Calculated properties

With HSE06, we obtain for orthorhombic lanthanum indium oxide (Pnma) an average volume per atom of 14.0 Å³ per atom. Measurements on LaInO3 (Pnma) find a volume of 13.97 Å³/atom (295 K, diffraction).
Calculations on orthorhombic Sr<sub>2</sub>Mg<sub>5</sub>Ag<sub>5</sub> (Pmmm) with r2SCAN yield a mass density of 4.92 g/cm3, an energy relative to the most stable decomposition products of 22 meV/atom, an energy of cohesion of 2.41 eV/atom and a DOS at the Fermi level of 0.48 per eV per atom.